{"compound": "Hf2TaGeO8", "space_group": "Pmm2", "system": "external pressure of 1.5 GPa", "method": "GGA-PBEsol", "mean atomic volume [Å3/atom]": 10.6}
{"compound": "HgZnC2O6", "space_group": "R-3", "method": "revPBE", "orientationally averaged effective hole mass (harmonic average) [m₀]": 1.892}
{"compound": "In4Sb3I3", "space_group": "P2/m", "system": "-2.25% biaxial strain in the (001) plane", "method": "WC", "calculated band-gap energy [eV]": 0.00}
{"compound": "Na2CO3", "space_group": "P63/mmc", "system": "+4.5% biaxial strain in the (0001) plane", "method": "PET-OMAD-S (machine-learned potential)", "strain energy Es [meV/atom]": 17.27, "mean in-plane stress σ∥ (positive = tensile) [GPa]": 4.736}
{"compound": "Ta2NbSi6", "space_group": "C222", "method": "GGA-PBE", "mean density of states in a window of roughly ±0.2 eV centred on EF [states/eV per atom]": 0.371}
{"compound": "Ba2HfO4", "space_group": "I4/mmm", "system": "external pressure of 4 GPa", "method": "GGA-PBEsol", "mean atomic volume [Å3/atom]": 16.1}
{"compound": "zinc telluride", "method": "CHGNet 0.3.0 (machine-learned potential)", "mean atomic volume [Å3/atom]": 29.7, "lab value": "volume = 28.22 Å³/atom (diffraction)"}
{"compound": "GaAlNP", "space_group": "R3m", "method": "PET-OMat-S (machine-learned potential)", "formation energy per atom [eV/atom]": -0.41}
{"compound": "BaSrZrTiO6", "space_group": "Pmm2", "method": "DFT-LDA", "remark": "without LO-TO splitting", "ω_max(Γ) [cm⁻¹]": 806}
{"compound": "PtSeTe", "space_group": "P3m1", "system": "(10-10) plane strained biaxially by -1.2%", "method": "rev-vdW-DF2", "mean density of states in a window of roughly ±0.2 eV centred on EF [states/eV per atom]": 0.349, "strain energy Es [meV/atom]": 2.397, "mean in-plane stress σ∥ (positive = tensile) [GPa]": -1.389}
{"compound": "Mn2PCl", "space_group": "P3m1", "method": "DFT-LDA", "net magnetic moment μ [μB per atom]": 0.04}
{"compound": "γ-Si3N4", "space_group": "Fd-3m", "method": "vdW-DF2", "formation energy per atom [eV/atom]": -0.92, "lab value": "formation enthalpy = -776 kJ/mol (powder, oxide melt drop solution calorimetry)"}
{"compound": "ScInGa2O6", "space_group": "R3", "system": "(0001) plane strained biaxially by +0.8%", "method": "GGA-PBEsol", "remark": "doubtful", "orientationally averaged effective hole mass (harmonic average) [m₀]": 2.761}
{"compound": "Ag6GaSb", "space_group": "Pmm2", "method": "PET-OMAD-S (machine-learned potential)", "formation energy per atom [eV/atom]": 0.00}
{"compound": "Sb2STe2", "system": "ultrathin sheet, under an in-plane biaxial strain of +2.4%", "method": "GGA-PBE", "calculated minimum direct band gap [eV]": 0.696}
{"compound": "Cd2SSe", "space_group": "P-4m2", "system": "(001) plane strained biaxially by +3%", "method": "PET-OMat-S (machine-learned potential)", "remark": "without LO-TO splitting", "ω_max(Γ) [cm⁻¹]": 226}